{"compound": "KBa3VSb4", "space_group": "P-43n", "method": "hybrid DFT (HSE06)", "calculated bandgap energy [eV]": 1.07}
{"compound": "WO3", "space_group": "P63cm", "measured": "WO3 (P21/c): volume 13.24 Å³/atom (diffraction)", "method": "hybrid DFT (HSE06)", "V/N [Å³ per atom]": 15.0}